DFT results

At the HSE06 level, InGaP2 (space group P3m1) (+1.5% biaxial strain in the (0001) plane) shows a unit-cell parameter a of 4.062 Å, a c-axis lattice parameter of 19.64 Å, a mass per unit volume of 4.373 g/cc, an average nearest-neighbor distance ⟨dNN⟩ of 2.440 Å, a minimum first-shell distance around Ga of 2.367 Å and a longest Ga–neighbour distance in the first coordination sphere of 2.455 Å.

According to r²SCAN, monoclinic TaW₃Si₈ (space group C2/m, no. 12) has a unit-cell parameter a of 9.108 Å, a unit cell dimension b of 9.129 Å, a c-axis lattice parameter of 4.553 Å, a mass per unit volume of 9.680 g/cc, an average nearest-neighbor distance ⟨dNN⟩ of 2.617 Å and an angle between the a and c axes of the conventional cell of 119.8 °.

At the HSE06+D3 level, monoclinic C₈H₆Te₂ (space group P2₁/c, no. 14) (at 1.5 GPa) shows a unit-cell parameter a of 9.476 Å, a unit cell dimension b of 5.691 Å, a c-axis lattice parameter of 7.875 Å, a mass per unit volume of 2.989 g/cc, an average nearest-neighbor distance ⟨dNN⟩ of 1.238 Å and a minimum first-shell distance around H of 1.079 Å.

According to r²SCAN, triclinic Fe₈Pt₆CoPd (space group P1̄, no. 2) (at 15 GPa) has a unit-cell parameter a of 4.420 Å, a unit cell dimension b of 6.969 Å, a c-axis lattice parameter of 7.003 Å, a mass per unit volume of 14.44 g/cc, an average nearest-neighbor distance ⟨dNN⟩ of 2.479 Å and a minimum first-shell distance around Pt of 2.476 Å.

According to r²SCAN, tetragonal Ru₂Al₃ (space group I4/mmm, no. 139) (at 5 GPa) has a unit-cell parameter a of 3.055 Å, a c-axis lattice parameter of 14.13 Å, a mass per unit volume of 7.129 g/cc, an average nearest-neighbor distance ⟨dNN⟩ of 2.523 Å, a minimum first-shell distance around Ru of 2.496 Å and a longest Ru–neighbour distance in the first coordination sphere of 3.055 Å.

At the HSE06+D3 level, rhombohedral TiPt₂S₆ (space group R3̄, no. 148) (at 3 GPa) shows a unit-cell parameter a of 5.940 Å, a c-axis lattice parameter of 15.76 Å, a mass per unit volume of 6.520 g/cc, an average nearest-neighbor distance ⟨dNN⟩ of 2.372 Å, a minimum first-shell distance around S of 2.368 Å and a longest S–neighbour distance in the first coordination sphere of 2.407 Å.

At the r²SCAN+rVV10 level, hexagonal vanadium ditelluride (space group P6̄m2, no. 187) (no spin) shows a unit-cell parameter a of 3.580 Å, a c-axis lattice parameter of 21.28 Å, a mass per unit volume of 6.457 g/cc and an average nearest-neighbor distance ⟨dNN⟩ of 2.691 Å.

At the r²SCAN level, La2Ni2Au (space group Cmmm) (-1.6% biaxial strain in the (001) plane) shows a unit-cell parameter a of 3.905 Å, a unit cell dimension b of 13.72 Å, a c-axis lattice parameter of 3.933 Å, a mass per unit volume of 9.328 g/cc, an average nearest-neighbor distance ⟨dNN⟩ of 2.681 Å and a minimum first-shell distance around Au of 2.716 Å.

At the HSE06 level, YZrNO2 (space group I212121) (at 12 GPa) shows a unit-cell parameter a of 5.576 Å, a unit cell dimension b of 5.650 Å, a c-axis lattice parameter of 7.917 Å, a mass per unit volume of 6.022 g/cc, an average nearest-neighbor distance ⟨dNN⟩ of 2.104 Å and a minimum first-shell distance around N of 2.029 Å.

According to r²SCAN, orthorhombic TiRuSi (space group Pnma, no. 62) (+2% uniaxial strain along [010]) has a unit-cell parameter a of 6.119 Å, a unit cell dimension b of 4.057 Å, a c-axis lattice parameter of 7.019 Å, a mass per unit volume of 6.747 g/cc, an average nearest-neighbor distance ⟨dNN⟩ of 2.493 Å and a minimum first-shell distance around Ru of 2.389 Å.

At the PBEsol level, tetragonal UGeSe (space group I4/mmm, no. 139) shows a unit-cell parameter a of 3.907 Å, a c-axis lattice parameter of 16.05 Å, a mass per unit volume of 10.57 g/cc, an average nearest-neighbor distance ⟨dNN⟩ of 2.818 Å, a minimum first-shell distance around Se of 2.846 Å and a longest Se–neighbour distance in the first coordination sphere of 2.909 Å. In the lab, it shows a = 3.933, c = 16.966 Å (UGeTe type, X-ray powder diffraction). In the lab, UGeSe (tetragonal, P4/nmm) shows a density of 9.86 g/cm³ (calculated from X-ray lattice parameters).

According to r²SCAN, monoclinic Hf₂TiPd₄P₄ (space group Pm, no. 6) (-1.5% uniaxial strain along [001]) has a unit-cell parameter a of 6.396 Å, a unit cell dimension b of 3.765 Å, a c-axis lattice parameter of 7.313 Å, a mass per unit volume of 9.001 g/cc, an average nearest-neighbor distance ⟨dNN⟩ of 2.433 Å and a minimum first-shell distance around Ti of 2.441 Å.

At the HSE06+D3 level, tetragonal PdN₂F₁₄ (space group I4/m, no. 87) (+1.5% biaxial strain in the (001) plane) shows a unit-cell parameter a of 7.013 Å, a c-axis lattice parameter of 9.104 Å, a mass per unit volume of 2.970 g/cc, an average nearest-neighbor distance ⟨dNN⟩ of 1.558 Å, a minimum first-shell distance around Pd of 1.907 Å and a longest Pd–neighbour distance in the first coordination sphere of 1.913 Å.

According to r²SCAN, Cu2InAlO4 (space group P2/m) has a unit-cell parameter a of 5.406 Å, a unit cell dimension b of 3.059 Å, a c-axis lattice parameter of 5.989 Å, a mass per unit volume of 5.869 g/cc, an average nearest-neighbor distance ⟨dNN⟩ of 1.891 Å and an angle between the a and c axes of the conventional cell of 108.0 °.

According to HSE06+D3, tetragonal oxygen (space group P4₂/mnm, no. 136) (at 1.5 GPa) (remark: doubtful: two programs disagree under rVV10) has a unit-cell parameter a of 4.326 Å, an average nearest-neighbor distance ⟨dNN⟩ of 1.208 Å, a minimum first-shell distance around O of 1.208 Å, a longest O–neighbour distance in the first coordination sphere of 1.208 Å and a (V − V0)/V0 of -17.87 %.

According to HSE06, tetragonal YbLa₂O₄I (space group P4/mmm, no. 123) has a unit-cell parameter a of 4.008 Å, a c-axis lattice parameter of 9.703 Å, a mass per unit volume of 6.836 g/cc, an average nearest-neighbor distance ⟨dNN⟩ of 2.468 Å, a minimum first-shell distance around I of 3.764 Å and a longest I–neighbour distance in the first coordination sphere of 4.058 Å.

According to r²SCAN, pyrochlore Lu₂Pt₂O₇ has a unit-cell parameter a of 10.11 Å, a mass per unit volume of 10.96 g/cc, an average nearest-neighbor distance ⟨dNN⟩ of 2.065 Å, a minimum first-shell distance around O of 2.018 Å and a longest O–neighbour distance in the first coordination sphere of 2.188 Å.

At the r²SCAN level, trigonal Ta₂Ti₂Cu₃ (space group P3m1, no. 156) shows a unit-cell parameter a of 4.889 Å, a c-axis lattice parameter of 4.970 Å, a mass per unit volume of 10.46 g/cc and an average nearest-neighbor distance ⟨dNN⟩ of 2.535 Å.

According to HSE06+D3, triclinic C₆H₁₆O₁₄ (space group P1̄, no. 2) (at 8 GPa) has a unit-cell parameter a of 5.862 Å, a unit cell dimension b of 6.324 Å, a c-axis lattice parameter of 6.864 Å, a mass per unit volume of 2.341 g/cc, an average nearest-neighbor distance ⟨dNN⟩ of 1.052 Å and a minimum first-shell distance around H of 0.972 Å.

At the r²SCAN level, hexagonal La₂PtAs₂ (space group P6₃/mmc, no. 194) shows a unit-cell parameter a of 4.375 Å, a c-axis lattice parameter of 15.33 Å, a mass per unit volume of 8.137 g/cc and an average nearest-neighbor distance ⟨dNN⟩ of 2.874 Å.

According to r²SCAN+D3(BJ), monoclinic C₉H₃Cl₂NO₂S (space group C2/c, no. 15) has a unit-cell parameter a of 18.21 Å, a unit cell dimension b of 5.813 Å, a c-axis lattice parameter of 18.77 Å, a mass per unit volume of 1.857 g/cc, an average nearest-neighbor distance ⟨dNN⟩ of 1.322 Å and an angle between the a and c axes of the conventional cell of 110.5 °. As measured, it has a = 18.03 Å (single crystal, 120 K, single-crystal X-ray diffraction, on the paper's own axes).

According to r²SCAN, Rb2CuTlF6 (space group Fm-3m) has a unit-cell parameter a of 8.697 Å, a mass per unit volume of 5.581 g/cc and an average nearest-neighbor distance ⟨dNN⟩ of 2.256 Å.

At the r²SCAN level, monoclinic Ti₄CoAl₃ (space group Cm, no. 8) (+1% biaxial strain in the (001) plane) shows a unit-cell parameter a of 10.63 Å, a unit cell dimension b of 3.053 Å, a c-axis lattice parameter of 9.083 Å, a mass per unit volume of 4.439 g/cc, an average nearest-neighbor distance ⟨dNN⟩ of 2.620 Å and a minimum first-shell distance around Al of 2.562 Å.

At the r²SCAN level, tetragonal Sc₅GaTe₄ (space group I4/m, no. 87) (at 0.5 GPa) shows a unit-cell parameter a of 9.231 Å, a c-axis lattice parameter of 5.796 Å, a mass per unit volume of 5.412 g/cc, an average nearest-neighbor distance ⟨dNN⟩ of 2.789 Å, a minimum first-shell distance around Ga of 2.668 Å and a longest Ga–neighbour distance in the first coordination sphere of 2.898 Å.